TaSe2S in P21/m | r²SCAN | volume: 20.9 Å^3/atom
BaAg2SnS4 in I222 | r²SCAN | volume: 25.4 Å^3/atom [experiment: volume = 24.78 Å³/atom (diffraction)]
Cu2SiF6 in I4/m | r2SCAN+U | volume: 12.9 Å^3/atom
Al2Ni3Mg2Li in P4/mmm | r²SCAN | volume: 14.3 Å^3/atom
GaVRu2 in Fm-3m | r2SCAN+rVV10 | volume: 13.2 Å^3/atom
In18TlSb5S36 in Pm | HSEsol | volume: 23.0 Å^3/atom
YLaSi2B2O10 in Pc | HSE | volume: 11.1 Å^3/atom
Ru2Y5Sb in I4/mcm | r²SCAN | volume: 25.2 Å^3/atom
HfTiCN in R-3m | GGA-PBEsol | volume: 10.8 Å^3/atom
Ga2Pt2Mg in P-3m1 | HSE | volume: 17.0 Å^3/atom
Mo3Mg2Li2O8 in Cm | GGA-PBEsol | volume: 9.7 Å^3/atom
Bi2Nb3Na in P4/mmm | r²SCAN | volume: 22.7 Å^3/atom
Sc3ON2 in P63/mmc | r²SCAN | volume: 11.4 Å^3/atom
La8Ga16O35Se in C2/m | r2SCANh | volume: 13.3 Å^3/atom
Mg2OS in Pmmn | r²SCAN | volume: 13.9 Å^3/atom
ThSiO in Cmcm | r²SCAN | volume: 18.1 Å^3/atom
SrPdSe in Cmcm | r²SCAN | volume: 24.5 Å^3/atom
In3Ni6RbSb2 in P-3m1 | r2SCAN+rVV10 | volume: 18.7 Å^3/atom
GaMg11Se4S8 in P1 | r2SCANh | volume: 23.8 Å^3/atom
CaCs2GeTe2Se2 in Fmm2 | HSE06+D3 | volume: 34.3 Å^3/atom
W2TaTiZrC5 in P3m1 | r²SCAN | volume: 10.9 Å^3/atom
Re2WBa2O12 in P-1 | r²SCAN | volume: 18.2 Å^3/atom
Hg9Sr3TeS11 in C2 | r2SCAN+rVV10 | volume: 25.4 Å^3/atom
Sn8CuSrBa6O24 in Pmm2 | r2SCANh | volume: 13.9 Å^3/atom
LiGaTe2 in P-4m2 | r2SCAN+rVV10 | volume: 29.1 Å^3/atom
Au17Ag6Ni in P-62m | r²SCAN | volume: 17.2 Å^3/atom
CrVO4-type indium orthophosphate in Cmcm | HSEsol | volume: 11.9 Å^3/atom [experiment: volume = 11.75 Å³/atom (diffraction)]
CuZr2As in P21/m | r²SCAN | volume: 18.0 Å^3/atom
Pd3Rb2S4 in Fmmm | r2SCANh | volume: 24.9 Å^3/atom
Al7Os5Sc in I4mm | r²SCAN | volume: 14.2 Å^3/atom
ThPb2O4 in R-3m | r²SCAN | volume: 19.2 Å^3/atom
InPbTe2 in R-3m | r2SCAN+rVV10 | volume: 31.7 Å^3/atom